DFT results

HSE06 gives 2H-AgInO2 an atomic volume of 14.9 Å³ per atom. Measurements on AgInO2 (R-3m) find a volume of 14.63 Å³/atom (diffraction).